Computed values

Ti5Ta (P-62m), -1.2% uniaxial strain along [0001] | EAM (force field) | volume 17.7 Å^3/atom
trifluorophosphine sulfide (Pmn21), external pressure of 8 GPa | HSE06+D3 | effective mass of electrons 0.63 m_e
InMoW2Se3 (P21/m) | DFT (PBEsol) | ΔHf -0.31 eV per atom
C10H6Tl2F4N4 (C2/m), external pressure of 1 GPa | HSE06+D3(BJ) (remark: doubtful) | hole conductivity effective mass (directional harmonic mean) 2.359 m_e
titanium monosulphide (I41md) | GFN1-xTB (tight binding) | volume 15.8 Å^3/atom [experiment: TiS (R-3m): volume = 14.86 Å³/atom (diffraction)]
Ti4AlGa (Cmmm) | PET-OMat-S (machine-learned potential) | lowest zone-center optical phonon frequency (negative if imaginary) 99.36 cm-1
Sc3P2Bi (P63/mmc), -4.5% uniaxial strain along [0001] | DFT (r2SCAN) | volume 21.0 Å^3/atom
Co2AlSi2 (P-3m1), shear strain of +3.38% between the [1-100] and [11-20] directions | PBEsol+DMFT | largest paramagnetic-state d-shell local moment at long times 0.040 Bohr magnetons | maximum equal-time d-shell moment 1.284 Bohr magnetons | quasiparticle mass enhancement 1.183
Ag2MnSiSe4 (I-4) | mBEEF | net magnetic moment μ 0.00 μB/atom
Hg2Be3SSe4 (R3m) | SCAN+rVV10 | theoretical bandgap energy 0.37 eV
Al7NP6 (I-4m2) | PET-MAD-S 1.6+D3(BJ) (machine-learned potential) | volume 18.5 Å^3/atom
ordered InSe1.25S0.75 (Cm), Cm ordered phase, 52% dissimilar pairs | HSE06+D3 | density 5.236 g/cm3 | average nearest-neighbor distance ⟨dNN⟩ 2.464 Å | lattice parameter along the a axis 22.39 Å | unit cell dimension b 3.839 Å | lattice parameter c 7.162 Å | ∠(a, c) of the conventional cell 101.8 degrees
C9H4Cl3IO (P-1) | r2SCAN+D3(BJ) | volume 15.0 Å^3/atom [experiment: volume = 15.76 Å³/atom (296 K, diffraction)]
NiSe2 (Pbca) | r2SCAN+rVV10 | average DOS within approximately ±0.4 eV of the Fermi level 0.646 states/eV per atom | energy relative to the pyrite phase 0.960 meV/atom
CsOsBr6 (R-3m) | DFT (PBEsol) | volume 35.3 Å^3/atom
Zr5Si4 (R-3m), under biaxial strain of +1.5% in the (0001) plane | DFT (PBEsol) | average DOS within approximately ±0.2 eV of the Fermi level 0.378 states/eV per atom | avg. in-plane stress (+ = tension) 1.112 GPa
ordered K0.25Li0.75TaO3 (Im-3) | HSE06+BSE | binding energy Eb of the lowest-energy direct exciton 0.437 eV | n(589 nm) with excitonic effects 2.417
Y4Rh3Pt (P4/mmm), +3% biaxial (110) strain at constant perpendicular cell length | DFT (PBEsol) | average DOS within approximately ±0.2 eV of the Fermi level 0.524 states/eV per atom | avg. in-plane stress (+ = tension) 7.115 GPa
MgCd3S3Se (Pmmm), -0.75% biaxial strain in the (100) plane | hybrid DFT (HSE06) | lattice parameter along the a axis 3.886 Å | unit cell dimension b 5.420 Å | lattice parameter c 7.669 Å | density 5.517 g/cm3 | average nearest-neighbor distance ⟨dNN⟩ 2.697 Å | min. S–1NN distance 2.691 Å
ordered InGeTe0.75S0.25 (Pm) | PET-OMat-S+D3(BJ) (machine-learned potential) | bulk modulus 30 GPa
Zn7S3Se4 (Imm2), +1% biaxial (001) strain at constant perpendicular cell length | hybrid DFT (HSE06) | theoretical smallest direct gap 2.513 eV
Sr3Mg2Ag2Sb4 (P-3m1), on the lattice of Sr3Mg2Ag2As4 | DFT (PBEsol) | average DOS within approximately ±0.4 eV of the Fermi level 0.136 states/eV per atom | Hill shear modulus 39.47 GPa | isotropic Young's modulus in the Voigt–Reuss–Hill (VRH) scheme 102.7 GPa | elastic tensor component C11 165.6 GPa | elastic tensor component C12 89.59 GPa | elastic tensor component C13 55.33 GPa
Na2Ag2GeSn (P-6m2) | hybrid DFT (HSE06) | average DOS within approximately ±0.2 eV of the Fermi level 0.279 states/eV per atom
NiRhAl2 (Fm-3m) | AM05 (remark: without LO-TO splitting) | highest-frequency Γ mode without LO–TO splitting 347 cm-1
HfSi4C4Sn (Cm), under biaxial strain of -1.5% in the (001) plane | DFT (r2SCAN) | lattice parameter along the a axis 10.10 Å | unit cell dimension b 3.110 Å | lattice parameter c 8.683 Å | density 5.571 g/cm3 | average nearest-neighbor distance ⟨dNN⟩ 1.924 Å | min. Si–1NN distance 1.827 Å
C14 TaCr2 | hybrid DFT (HSE06) | theoretical bandgap energy 0.00 eV
Lu2NiIrAl4 (Amm2), under biaxial strain of +3% in the (010) plane | DFT (r2SCAN) | volume 18.1 Å^3/atom
Pd2AuTl (P42/mmc), external pressure of 6 GPa | DFT (r2SCAN) | volume 16.8 Å^3/atom
ZrCdMg2 (P4/mmm) | BEEF-vdW | ΔHf -0.04 eV per atom
6R-tantalum disulphide, under biaxial strain of -3% in the (0001) plane | r2SCAN+D3(BJ) | volume 18.2 Å^3/atom [experiment: unstrained TaS2 (Fmm2): volume = 35.06 Å³/atom (diffraction)]
CoNiP (P4/nmm), under biaxial strain of -1.5% in the (100) plane | DFT (r2SCAN) | lattice parameter c 5.588 Å | density 7.833 g/cm3 | average nearest-neighbor distance ⟨dNN⟩ 2.121 Å | min. Ni–1NN distance 2.213 Å | longest Ni bond length in the first coordination shell 2.375 Å | strain along the (100) plane normal 1.591 %
MnFe2PdCo2 (P4mm) | MACE-MPA-0 (machine-learned potential) | lowest zone-center optical phonon frequency (negative if imaginary) 103.4 cm-1